{"formula": "SnSi₃CGe₃", "sg": "P3m1, trigonal", "xc": "PET-OMAD-S (machine-learned potential)", "mean atomic volume [Å3/atom]": 19.8}
{"formula": "RbAlBiH", "sg": "R3m", "xc": "r2SCAN", "bulk modulus [GPa]": 25}
{"formula": "Mn₂IrRh₂PtAl₂", "sg": "P4̄m2, tetragonal", "xc": "HSE06", "mean atomic volume [Å3/atom]": 13.9}
{"formula": "Fe₂Pt₅Ni₂Si", "sg": "P4/mmm, tetragonal", "xc": "OFR2", "magnetic moment [μB per atom]": 0.87}
{"formula": "In₉GaPb₂", "sg": "P4/mmm, tetragonal", "case": "under biaxial strain of +1% in the (010) plane", "xc": "r2SCAN", "remark": "doubtful: the k-mesh, or the interpolation on it, may be too coarse", "shortest Ga nearest-neighbour distance [Å]": 3.152, "maximum first-shell bond length around gallium [Å]": 3.590, "strain perpendicular to the (010) plane [%]": -1.194}
{"formula": "Sr₂TiIrO₆", "sg": "C2/m, monoclinic", "case": "using the Sr₂HfIrO₆ cell parameters", "xc": "HSE06", "calculated E_gap [eV]": 0.00}
{"formula": "LaPtAuGa₂", "sg": "P4/nmm, tetragonal", "xc": "PBEsol", "ΔEf [eV/atom]": -0.87}
{"formula": "C₁₀H₁₈Br₂N₄S₂Sn", "sg": "P1̄, triclinic", "xc": "PET-OMAD-S+D3(BJ) (machine-learned potential)", "remark": "without LO-TO splitting", "highest-frequency Γ mode without LO–TO splitting [1/cm]": 3194}
{"formula": "NbF4", "sg": "I4/mmm", "case": "+1% biaxial strain in the (001) plane", "xc": "LDA", "mean atomic volume [Å3/atom]": 12.0}
{"formula": "Cr₃Rh₄", "sg": "I4/mmm, tetragonal", "case": "under biaxial strain of +3% in the (001) plane", "xc": "PBEsol", "remark": "doubtful", "ΔE vs. the undeformed cell [meV atom⁻¹]": 27.91}
{"formula": "Cr₁₁Si₅", "sg": "Pm3̄m, cubic", "xc": "r2SCAN", "remark": "doubtful", "bulk modulus [GPa]": 142}
{"formula": "CdNi₂", "sg": "Pnma, orthorhombic", "xc": "PBEsol", "ν (Hill average)": 0.339, "polycrystalline longitudinal elastic wave velocity vl [km s⁻¹]": 4.892, "isotropic aggregate VS [km s⁻¹]": 2.413, "θD from elastic constants [K]": 342.9}
{"formula": "Ag₄InSn₂Sb", "sg": "Pmm2, orthorhombic", "xc": "PET-OMat-S (machine-learned potential)", "remark": "doubtful: it relaxed to a cell whose proportions differ from the given one's by over 8%", "GH [GPa]": 12.52, "E_VRH [GPa]": 35.07, "ν (Hill average)": 0.400, "polycrystalline longitudinal elastic wave velocity vl [km s⁻¹]": 3.007, "isotropic aggregate VS [km s⁻¹]": 1.226, "θD from elastic constants [K]": 146.3}
{"formula": "L12 Pd₃Sn", "xc": "PET-OMAD-S (machine-learned potential)", "GH [GPa]": 63.54, "E_VRH [GPa]": 169.4, "elastic modulus C11 [GPa]": 235.3, "elastic modulus C12 [GPa]": 136.1, "elastic modulus C44 [GPa]": 75.03, "ν (Hill average)": 0.333}
{"formula": "Hf₃STe₅", "sg": "P3m1, trigonal", "xc": "LDA", "calculated E_gap [eV]": 0.00}
{"formula": "VTa₂Si₂", "sg": "P4/mbm, tetragonal", "xc": "MACE-MPA-0 (machine-learned potential)", "bulk modulus [GPa]": 222}
{"formula": "Fe₂Al₃", "sg": "P3̄m1, trigonal", "xc": "r2SCAN", "remark": "not the ground state; doubtful", "GH [GPa]": 65.65, "E_VRH [GPa]": 165.0, "elastic modulus C11 [GPa]": 204.5, "elastic modulus C12 [GPa]": 95.85, "elastic modulus C13 [GPa]": 33.60, "elastic modulus C33 [GPa]": 282.6}
{"formula": "carbon diselenide (CSe₂)", "sg": "P4₂/mnm, tetragonal", "xc": "M06", "calculated E_gap [eV]": 3.87}
{"formula": "C₄H₉NO₂Se", "sg": "P1̄, triclinic", "xc": "rVV10", "calculated E_gap [eV]": 3.57}
{"formula": "nickel molybdate (NiMoO₄)", "sg": "Cmcm, orthorhombic", "case": "up-down-up-down spin configuration", "xc": "HSE06", "magnetic moment [μB per atom]": 0.00}
{"formula": "Ta₂GeSeTe", "sg": "P3m1, trigonal", "xc": "rev-vdW-DF2", "elastic modulus C33 [GPa]": 63.75, "elastic modulus C44 [GPa]": 16.27, "ν (Hill average)": 0.268}
{"formula": "Rh4PtNi", "sg": "Pm", "xc": "r2SCAN", "ΔEf [eV/atom]": 0.04}
{"formula": "Sr2RuMnO6", "sg": "P4/mcc", "xc": "PBEsol+DMFT", "largest long-lived d-shell local moment in the paramagnetic state [μ_B]": 2.938, "largest instantaneous d-shell moment m_inst [μ_B]": 3.141}
{"formula": "iron monosilicide (FeSi)", "sg": "Pm3̄m, cubic", "case": "under biaxial strain of +0.5% in the (111) plane", "xc": "HSE06", "calculated E_gap [eV]": 0.00, "observed": "unstrained FeSi (cubic B20, P213): band gap 0.07 eV (single crystal, infrared reflectivity)"}
{"formula": "FePt₂Ga", "sg": "I4/mmm, tetragonal", "case": "ε = +2% along [001], all other strain components zero", "xc": "WC", "near-Fermi-level density of states (DOS, window half-width ≈ 0.2 eV) [states/eV per atom]": 0.690, "⟨vF⟩ [10⁵ m/s]": 3.450, "spin polarization around the Fermi energy [%]": -62.04, "maximum spin magnetic moment on a single atom [μ_B]": 2.878, "ΔE vs. the undeformed cell [meV atom⁻¹]": 4.616, "uniaxial tensile stress (negative in compression) [GPa]": 5.501}
{"formula": "SbTeSe₃", "sg": "P2₁/m, monoclinic", "case": "under an applied pressure of 4.5 GPa", "xc": "PBEsol", "near-Fermi-level density of states (DOS, window half-width ≈ 0.2 eV) [states/eV per atom]": 0.218}
{"formula": "KBa₂BiO₅", "sg": "Immm, orthorhombic", "case": "under biaxial strain of -1.5% in the (010) plane", "xc": "r2SCAN", "remark": "doubtful", "reciprocal of the direction-averaged inverse hole effective mass [m₀]": 1.832}
{"formula": "Nb₂V₃Mo", "sg": "R3̄m, rhombohedral", "xc": "HISS", "calculated E_gap [eV]": 0.00}
{"formula": "hexagonal InGaO₃", "case": "strained +2.25% in shear between [11̄00] and [0001]", "xc": "PBEsol", "calculated E_gap [eV]": 1.47, "observed": "unstrained InGaO3 (β-Ga2O3 type, C2/m): band gap 3.3 eV (approximate)"}
{"formula": "NbMoTe₄", "sg": "P3̄m1, trigonal", "xc": "HSE06", "near-Fermi-level density of states (DOS, window half-width ≈ 0.4 eV) [states/eV per atom]": 0.341}
{"formula": "Ta₅C₄N", "sg": "R3̄m, rhombohedral", "xc": "OFR2", "mean atomic volume [Å3/atom]": 11.0}
{"formula": "SrNiO3", "sg": "P63mc", "case": "-0.75% biaxial strain in the (11-20) plane", "xc": "PET-OMat-S (machine-learned potential)", "mean atomic volume [Å3/atom]": 12.2}